Calculated properties

At the r²SCAN level, V54O in P-4m2 (no spin) shows a V/N of 13 Å3/atom.
At the G0W0 from r²SCAN level, Sr2TiO4 (strontium orthotitanate) in Pbam (atoms: as cut) shows a computed QP gap at the G0W0 level of 4.73 eV. Experiment gives Sr2TiO4 (I4/mmm) a band gap of 3.52 eV (powder, 295 K, diffuse reflectance).
At the HSE level, K2Mg3SiP4 in Ibam shows a computed band gap of 2.3 eV.
According to r²SCAN, Heusler FeCo2Ge in Fm-3m has a D_calc of 8.82 g/cm3, an E_compound − E_competing phases of -23 meV per atom, a cohesive energy of the solid of 4.70 eV atom⁻¹ and a DOS at the Fermi level of 0.15 per eV per atom.